Calculated properties

tetragonal Pb3S2Se (P4/mmm) | SevenNet-l3i5 (machine-learned potential) | lowest optical phonon at the zone centre (negative if imaginary) -36.74 cm⁻¹
D1a WNi4 | DFT (PBEsol) | resistivity times mean free path, ρλ (along c) 8.765 10⁻¹⁶ Ω m²
rhombohedral V2ZnN (R-3m) | r2SCAN meta-GGA | formation energy -0.73 eV/atom
ScZr4Cu (P4/mmm) | PET-MAD-S 1.6 (machine-learned potential) | volume 21.7 Å³/atom
rhombohedral Sn7S5Se2 (R-3m) | DFT (PBEsol) | bulk modulus 59 GPa
rhombohedral Pb2Si3C4Ge (R3m), P = 6 GPa | r2SCAN meta-GGA (remark: without LO-TO splitting) | highest zone-center phonon 862 cm-1
wurtzite GaAs, shear strain of +4.5% between the [0001] and [11-20] directions | GFN1-xTB (tight binding) (remark: without LO-TO splitting) | highest zone-center phonon 217 cm-1 [expt.: GaAs (P63mc): highest zone-centre phonon = 267 cm⁻¹ (nanostructure, Raman scattering at room temperature)]
monoclinic Cu2ZnSiSe2Te2 (C2) | HSE06 hybrid DFT | computed smallest direct gap 1.351 eV | hole mass (harmonic mean over directions) 0.285 m_e
Ba2Sr3CaO6 (C2/m) | HSE06 hybrid DFT | computed band gap 3.80 eV
trigonal SnPb2SSe2 (P-3m1) | r2SCAN meta-GGA | formation energy -0.59 eV/atom
4H-ZnS, uniaxial strain ε = -1.2% along [11-20] | DFT (PBEsol) | energy relative to the unstrained cell 0.831 meV/atom | uniaxial stress, positive in tension -1.157 GPa
monoclinic Ti2TaMoNb2C6 (C2) | DFT (PBEsol) (remark: doubtful: it relaxed to a cell whose proportions differ from the given one's by over 8%) | bulk modulus 314 GPa
triclinic Mo2SSe3 (P-1) | rVV10 | volume 21.4 Å³/atom
orthorhombic Rh3PtAl4 (Pmmm), P = 1.5 GPa | DFT (PBEsol) (remark: without LO-TO splitting) | highest zone-center phonon 340 cm-1
Y3GaN (Pm-3m) | HSE06 hybrid DFT | formation energy -1.10 eV/atom
trigonal Sn4Ge2SeTe5 (P3m1) | DFT (PBEsol) | formation energy -0.24 eV/atom